compound, symmetry, system, expt., theory, remark, result
ordered W0.5Mo0.5SSe, Pm, -1.5% biaxial strain in the (001) plane, -, DFT (r2SCAN), -, electron band mass 0.53 mₑ
HfSiGe2, P-4m2, -, -, PET-OMAD-S (machine-learned potential), -, C11 77.89 GPa; C12 38.30 GPa; C13 75.46 GPa; C33 131.2 GPa; C44 -22.78 GPa
Ta2NbSi6, C222, at 7.5 GPa, -, DFT-PBEsol, -, electronic DOS g(EF) 0.350 states/eV per atom
MgTe3, P-421m, -2% biaxial strain in the (001) plane, -, DFT-PBEsol, -, ΔE vs. the undeformed cell 7.898 meV atom⁻¹; average in-plane stress (tensile positive) -1.925 GPa
A15 Ti3Au, -, -, volume = 16.54 Å³/atom (diffraction), EAM (force field), -, atomic volume 18.4 A^3/atom
RuCo2PtSi8, R3m, -, -, PET-OMat-S (machine-learned potential), -, C44 50.70 GPa
ordered InSb0.25As0.75, P-43m, -, -, GFN1-xTB (tight binding), without LO-TO splitting, highest phonon wavenumber at q = 0 (without LO–TO splitting) 219 1/cm
InGaP2, R-3m, -, -, DFT-PBEsol, -, "DOS within ~0.2 eV of EF 0.529 states/eV per atom; avg. Fermi velocity vF 7.090 10⁵ m/s; isotropically averaged Drude plasma energy 7.045 eV; ħω_p,ab 7.033 eV; intraband plasma energy for polarisation parallel to the c axis 7.069 eV; direction-averaged ρλ 8.554 10⁻¹⁶ Ω m²"
tantala, Pmmn, +0.75% biaxial strain in the (001) plane, unstrained Ta2O5 (rhombic): density = 8.2 g/cm³, DFT-PBEsol, -, lattice constant a 3.867 Å; unit-cell edge length b 13.09 Å; c 3.857 Å; density ρ 7.516 g/cm3; mean distance to the closest neighbouring atom 1.942 Å; shortest Ta–neighbor distance in the first coordination shell 1.912 Å
SnPtSe4, -, "ultrathin sheet, +2.4% uniaxial strain in its plane, at right angles to a shortest lattice vector", -, DFT-PBE, -, computed E_gap 0.86 eV
CrFePt2Ni4, Pmmm, -, -, PET-OMat-S (machine-learned potential), -, lowest ω_opt(Γ) (< 0 if imaginary) 96.59 1/cm
GeSi2N4, Cc, "-2.25% biaxial strain in the (001) plane, other dimensions held", -, DFT-PBEsol, -, mean distance to the closest neighbouring atom 1.731 Å; shortest Ge–neighbor distance in the first coordination shell 1.797 Å; longest Ge bond length in the first coordination shell 1.818 Å